DFT results

## Hf2AlC MAX phase (space group P63/mmc, hexagonal)
DFT-PBEsol results
volume: 16 Å³ per atom

## wurtzite copper hydride
DFT (LDA) results
volume: 7 Å³ per atom
expt.: volume = 8.36 Å³/atom (diffraction)

## AlB2-type yttrium diboride (space group P6/mmm, hexagonal)
DFT-PBE results
lattice constant a: 3.292 Å
lattice constant c: 3.851 Å
density: 5.077 g/cm³
mean distance to the nearest neighbour: 2.169 Å
shortest distance from Y to its first shell of neighbours: 2.706 Å
longest distance from Y to its first shell of neighbours: 2.706 Å
expt.: a = 3.304, c = 3.846 Å (diffraction), density = 5.05 g/cm³ (AlB2 type, calculated from lattice parameters)

## InScO3 (space group C2/m, monoclinic), 2.5 GPa
HSEsol results
computed smallest direct gap: 4.636 eV

## Zr2Nb3N5 (space group R-3m, rhombohedral)
DFT-r2SCAN results
energy of formation: -1.4 eV per atom

## TiTa3O8 (space group P2/m, monoclinic)
DFT-HSE06 results
largest spin moment on one atom: 0.472 μB

## Ag2PbTe3 (space group Cc)
MACE-MPA-0 (machine-learned potential) results
volume: 35 Å³ per atom

## cubic perovskite calcium stannate (space group Pm-3m, cubic)
DFT-PBE results
mean electron mass: 0.20 electron masses

## CaZn2Sb2 (space group P-3m1, trigonal), 6 GPa
DFT (LDA) results
remark: doubtful
density of states within about 0.2 eV of the Fermi level: 0.051 states/eV per atom

## InGaSTe (space group Fmmm, orthorhombic)
DFT-r2SCAN results
longest distance from Ga to its first shell of neighbours: 4.004 Å

## CoPtNi2Al4 (space group I4/mmm)
r2SCAN+rVV10 results
remark: doubtful: it includes the strain energy of another functional's geometry
energy of formation: -0.7 eV per atom

## NbWC (space group P3m1), +0.5% uniaxial strain along [11-20]
vdW-DF-C09 results
density of states within about 0.2 eV of the Fermi level: 0.364 states/eV per atom
mean Fermi velocity: 6.280 10⁵ m/s
energy relative to the unstrained cell: 0.438 meV/atom
uniaxial stress, positive in tension: 2.169 GPa

## Y2TaNbO8 (space group C2)
PBE+rVV10L results
hole mass (harmonic mean over directions): 1.797 m_e

## zinc-blende scandium nitride (space group F-43m, cubic)
DFT-PBE results
density: 3.356 g/cm³
mean distance to the nearest neighbour: 2.116 Å
lattice constant a: 4.887 Å
mean distance from the Sc site to its 4 nearest neighbours: 2.116 Å
expt.: ScN (cubic, Fm-3m): density = 4.21 g/cm³ (theoretical (fully dense) density)

## TaMnCoAl (space group F-43m, cubic), [110] axis strained uniaxially by +0.75%
PW91 results
energy relative to the unstrained cell: 0.669 meV/atom
uniaxial stress, positive in tension: 2.274 GPa

## TlSe (thallium monoselenide) (space group Fm-3m, cubic)
DFT-PBE results
volume: 28 Å³ per atom
expt.: TlSe (I4/mcm): volume = 28.02 Å³/atom (diffraction)